Formula	Symmetry	System	Method	Remark	Result	observed
HfZrTaTe₄Se₂	Cm	-	r²SCAN+rVV10	-	average volume per atom 27.9 Å^3/atom	-
InGa₇P₅As₃	Cm	In_As× center (site 2 of 3), 32-atom cell, μi = μi(pure element)	PET-OMAD-S (machine-learned potential)	-	defect formation enthalpy ΔHf 2.30 eV	-
Ta₃MoRu₁₀Co₂	I4/mmm	-	SevenNet-0 (machine-learned potential)	-	enthalpy of formation -0.13 eV atom⁻¹	-
NbWMo₆	P4/mmm	Nb_W× center, 32-atom cell, μi = μi(pure element)	LDA	doubtful: it includes the strain energy of another functional's geometry	defect formation enthalpy ΔHf -0.44 eV	-
TiTa₂W₈(0 0 1) surface	C2/m	13.7 Å slab	r2SCAN	-	electronic DOS in a window of about ±0.2 eV centered on the Fermi energy 0.704 states/eV per atom	-
MnCo(101̄0) surface	P3̄m1	4.2 Å slab	PBEsol	doubtful	γ_surf 3.03 J/m2	-
NiTe	R3m	2D slab, 2-layer	HSE06+D3(BJ)	-	calculated band gap 0.00 eV	-
Pt5Cu2Ga	Pbam	-	r2SCAN	-	electronic DOS in a window of about ±0.4 eV centered on the Fermi energy 0.574 states/eV per atom	-
Zn₃Se₂Te	P3m1	Cl_Se center (site 1 of 2), 1 out of 8	LDA	-	calculated energy separation between the highest filled and lowest empty states 0.000 eV	-
RbMg₄Sb₃	P4/mmm	Rbᵢ× center, calculated in a cell of 32 atoms	r2SCAN	-	calculated largest Eg near the Fermi energy 1.306 eV; calculated energy separation between the highest filled and lowest empty states 0.000 eV	-
Zr₄CoPt(1 0 1) surface	P4/mcc	6.2 Å slab	HSE06	-	electron work function 3.60 eV	-
NbAuAl	I4mm	-	PBEsol	without LO-TO splitting	ω_max(Γ) 322 cm-1	-
Ti₂MoAu(1 1 0) surface	P4/mmm	11.3 Å slab	r2SCAN	-	electronic DOS in a window of about ±0.2 eV centered on the Fermi energy 0.816 states/eV per atom	-
YOs₃B₂	P6/mmm	V_Y× center, calculated in a cell of 36 atoms	r2SCAN	-	electronic DOS in a window of about ±0.4 eV centered on the Fermi energy 0.643 states/eV per atom	-
HfSnPtS₆	-	Bi_Pt center in a sheet, 1 out of 4	HSE12	-	calculated largest Eg near the Fermi energy 1.299 eV; largest single-site spin moment (m_max) 0.107 Bohr magnetons	-
Mg2HfO4	C2/m	(100) surface, 10.6 Å film	LDA	-	calculated band gap 3.95 eV	-
ordered Hg₀.₅Zn₀.₅Te	I4̄2d	-	PBEsol	-	cell parameter a 6.297 Å; c 12.51 Å; mass per unit volume 6.976 g/cm3; mean nearest-neighbour (NN) spacing 2.678 Å; mean separation ⟨d⟩ between mercury and its 4 closest neighbors 2.815 Å	-
LaAu₂ZnAl	-	(100) slab, approximately 8 Å thick	PBEsol	-	cell parameter a 4.276 Å; cell length b 11.20 Å; mean nearest-neighbour (NN) spacing 2.655 Å; vertical distance between the top and bottom atoms 6.327 Å	-
Rh₃CuZn₂(0 1 0) surface	Cmmm	12.6 Å slab	PBEsol	-	γ_surf 1.97 J/m2	-
Au₃VSe₄	P4̄3m	-	vdW-DF3-opt2	-	calculated largest Eg near the Fermi energy 0.346 eV; calculated energy separation between the highest filled and lowest empty states 0.346 eV	-
La2MnNiO6	P21/c	neutral O vacancy (site 1 of 3), 40-atom cell	r²SCAN+rVV10	-	total spin moment ms of the cell 20 Bohr magnetons; largest single-site spin moment (m_max) 3.207 Bohr magnetons	-
ZrTaCSn(101̄0) surface	P3̄m1	11.4 Å slab	HSE12s	doubtful: it includes the strain energy of another functional's geometry	γ_surf 2.55 J/m2	-
FeNb₂Te₃S₃	Cm	-	rVV10	-	mean separation ⟨d⟩ between sulfur and its 3 closest neighbors 2.472 Å; mean separation ⟨d⟩ between tellurium and its 3 closest neighbors 2.835 Å	-
GaAl₂N₃(1 0 0) surface	C2/m	6.2 Å slab	HSE06	-	calculated minimum direct band gap 2.892 eV	GaAl2N3 (alloy, P63mc): band gap = 4.87 eV (film, optical transmittance and reflectance)
Pt₅Sn₂	P4/mmm	-	HSE06	-	enthalpy of formation -0.53 eV atom⁻¹	-
Ti₂VGe₂(1 0 1) surface	P4/mbm	9.3 Å slab	PBEsol	-	electron work function 4.09 eV	-
TaMn₂Cr₃	Amm2	-	PBEsol+DMFT	-	calculated band gap 0.00 eV	-
BaPdZn2	R3m	(11-20) surface, 6.6 Å film	r²SCAN+SOC	-	electronic DOS in a window of about ±0.2 eV centered on the Fermi energy 0.538 states/eV per atom	-
YCrPt₆	P4/mmm	V_Pt× center (next to 8 Pt and 4 Y), calculated in a cell of 32 atoms	PBEsol	-	electronic DOS in a window of about ±0.4 eV centered on the Fermi energy 0.937 states/eV per atom; near-EF spin polarization 43.62 %; total spin moment ms of the cell 9.002 Bohr magnetons; largest single-site spin moment (m_max) 2.577 Bohr magnetons	-
Rh(0001) surface	R3̄m	13.1 Å slab	r²SCAN+SOC	-	calculated band gap 0.00 eV	bulk Rh (Fm-3m): band gap = 0 eV (a metal, no gap)
Cs₃CoH₆	Fm3̄m	V_Cs× center (6-fold site), calculated in a cell of 30 atoms	LDA	-	total spin moment ms of the cell 1 Bohr magnetons; largest single-site spin moment (m_max) 0.371 Bohr magnetons	-
BaO₆Br₂	C2/c	V_Ba× center, calculated in a cell of 36 atoms	DD-RSH-CAM	-	calculated largest Eg near the Fermi energy 4.583 eV; calculated energy separation between the highest filled and lowest empty states 2.138 eV; total spin moment ms of the cell 2 Bohr magnetons; largest single-site spin moment (m_max) 0.582 Bohr magnetons	-